Calculated properties

Crystal & Symmetry & experiment & Method & V/N [Å³/atom] \\
\hline
InGaAlSb2As & Pm & - & DFT-r2SCAN & 28.8 \\
TiCrP & P$\bar{6}$2m & volume = 12.96 Å³/atom (diffraction) & DFT-PBE & 12.8 \\